Simulation summary

[LDA] rhombohedral chromic bromide (CrBr3) (R-3, rhombohedral), 2D sheet, 1 ML: valence band maximum below the vacuum level = 6.42 eV
[PBE+D3(BJ)] monoclinic BiSbSeTe2 (C2/m, monoclinic), 2D sheet, 1 ML: valence band maximum below the vacuum level = 5.11 eV
[PBE] monoclinic Ge2BiSbTe5(0 1 0) slab (Cm, monoclinic), thickness t = 9.3 Å: valence band maximum below the vacuum level = 4.62 eV
[PBEsol] antifluorite dirubidium selenide(1 1 1) slab, thickness t = 13.8 Å: valence band maximum below the vacuum level = 3.10 eV
[HSE06@PBE] zinc-blende GaAs (F-43m), (110) surface, 22.4 Å film: valence band maximum below the vacuum level = 5.24 eV [lab value: ionisation energy = 5.47 eV (single crystal, (110) face, cleaved surface, photoelectric yield spectra)]
[PBE] SnPbSe2, sheet (remark: doubtful): valence band maximum below the vacuum level = 4.08 eV
[PW91] cubic HfPtSi(1 1 0) slab (F-43m, cubic), thickness t = 8.6 Å: valence band maximum below the vacuum level = 3.79 eV
[LDA] trigonal MgSn2Br6(10-10) slab (P-31m, trigonal), thickness t = 6.1 Å: valence band maximum below the vacuum level = 6.18 eV
[HSE06] rhombohedral ordered Cd0.5Zn0.5O(11-20) slab (R3m, rhombohedral), thickness t = 6.9 Å: valence band maximum below the vacuum level = 6.63 eV
[PW91] ordered Sn0.5Ge0.5CrTe3, 2D sheet (remark: doubtful): valence band maximum below the vacuum level = 4.72 eV
[PW91] 3R-MoSe2 (R3m), sheet, 2 layers (remark: doubtful): valence band maximum below the vacuum level = 5.03 eV
[r2SCAN] diamond cubic Si (Fd-3m), (111) surface, 12.6 Å film, hydrogen-capped: valence band maximum below the vacuum level = 4.89 eV
[r2SCAN] rhombohedral chromic chloride, 2D sheet, 2 layers thick: valence band maximum below the vacuum level = 7.38 eV
[HSE06@PBE] tetragonal tin(IV) oxide (SnO2) (I-4, tetragonal), (1 0 0) slab, thickness t = 10.0 Å: valence band maximum below the vacuum level = 9.31 eV [lab value: SnO2 (rutile, P42/mnm): ionisation energy = 8.5 eV]
[HSEsol] trigonal ordered In0.5Ga0.5Sb(11-20) slab (P3m1, trigonal), thickness t = 8.9 Å: valence band maximum below the vacuum level = 5.19 eV
[PBEsol+D3] tetragonal ordered Cd0.2Hg0.8Te(1 0 0) slab (I-4m2, tetragonal), thickness t = 4.7 Å: valence band maximum below the vacuum level = 5.16 eV